{"compound": "SrCaWO5", "space_group": "P212121", "method": "r2SCAN", "mean atomic volume [A^3/atom]": 14}
{"compound": "ReSiZr", "space_group": "P4/nmm", "method": "r2SCAN", "mean atomic volume [A^3/atom]": 17}
{"compound": "Mn4Nb4P4Ta", "space_group": "I4/m", "method": "r2SCAN", "mean atomic volume [A^3/atom]": 14}
{"compound": "CCu", "space_group": "P-3m1", "method": "r²SCAN+rVV10", "mean atomic volume [A^3/atom]": 10}
{"compound": "AlGa3O3", "space_group": "Cmc21", "method": "r2SCAN", "mean atomic volume [A^3/atom]": 15}
{"compound": "CoHf2O5", "space_group": "Cmc21", "method": "r²SCAN+U", "mean atomic volume [A^3/atom]": 11}
{"compound": "Co5Ga8", "space_group": "I-43m", "method": "LDA", "mean atomic volume [A^3/atom]": 12}
{"compound": "AsIn", "method": "r2SCAN", "mean atomic volume [A^3/atom]": 29, "measured": "volume = 27.79 Å³/atom (diffraction)"}